Calculated properties

At the rev-vdW-DF2 level, Hg$_3$TeF$_6$ [No. 148] shows a volume of 19.1 Å^3/atom.

At the r2SCAN meta-GGA level, K$_2$NbSbO$_6$ [No. 139] shows a volume of 12.6 Å^3/atom.

At the r2SCAN meta-GGA level, Cs$_3$H(SH)$_2$ [No. 5] shows a volume of 27.9 Å^3/atom.

At the r2SCAN+rVV10 level, LaGe [No. 63] shows a volume of 26.7 Å^3/atom.

According to HSE06 hybrid DFT, Al$_2$Ge$_2$O$_7$ [No. 12] has a volume of 9.7 Å^3/atom. Experiment gives Al2Ge2O7 (C2/c) a volume of 11.39 Å³/atom (diffraction).

At the r2SCAN meta-GGA level, YAl$_3$C$_3$ [No. 194] shows a volume of 12.5 Å^3/atom.

At the DFT (PBEsol) level, CsScCl$_3$ [No. 194] shows a volume of 27.6 Å^3/atom. As measured, it has a volume of 28.28 Å³/atom (diffraction).

According to DFT (PBEsol), HfTiH$_3$ [No. 67] has a volume of 9.0 Å^3/atom.

According to optB86b-vdW, BaPdP [No. 187] has a volume of 24.0 Å^3/atom.

According to r2SCAN+rVV10, ThNCl [P4/nmm] has a volume of 19.2 Å^3/atom.

At the r2SCAN meta-GGA level, Ti$_2$Be$_2$AlGe [No. 187] shows a volume of 13.2 Å^3/atom.

At the HSE06+D3 level, Sc$_2$CBr$_2$ [No. 164] shows a volume of 19.1 Å^3/atom.

According to r2SCAN meta-GGA, MgZnNBr [No. 51] has a volume of 18.8 Å^3/atom.

At the DFT (PBE) level, W$_2$Ru$_2$Al$_{11}$ [No. 2] shows a volume of 15.4 Å^3/atom.

According to r2SCAN+rVV10, ScPtP [No. 186] has a volume of 16.8 Å^3/atom.

According to r2SCAN+D4, Hg$_2$SCN [No. 8] has a volume of 22.3 Å^3/atom.

At the r2SCAN+rVV10 level, NiPd$_2$Te$_6$ [No. 162] shows a volume of 23.9 Å^3/atom.

According to r2SCAN meta-GGA, GeSi2O6 [P31] has a volume of 12.9 Å^3/atom.

At the r2SCAN meta-GGA level, MgPd$_2$Cu [No. 139] shows a volume of 14.2 Å^3/atom.

At the r2SCAN+rVV10 level, SrLa$_2$ON$_2$ [No. 156] shows a volume of 18.2 Å^3/atom.

According to r2SCAN meta-GGA, Th$_2$Al$_2$C$_3$ [No. 12] has a volume of 15.8 Å^3/atom.

According to r2SCAN+rVV10, KTlCl4 [I41/a] has a volume of 29.5 Å^3/atom. Experiment gives it a volume of 30.33 Å³/atom (diffraction).

According to r2SCAN meta-GGA, Rh$_5$Zn$_2$In$_{33}$Ga$_4$ [No. 75] has a volume of 23.1 Å^3/atom.

According to r2SCAN+rVV10, K2SnH6 [Fm-3m] has a volume of 14.9 Å^3/atom.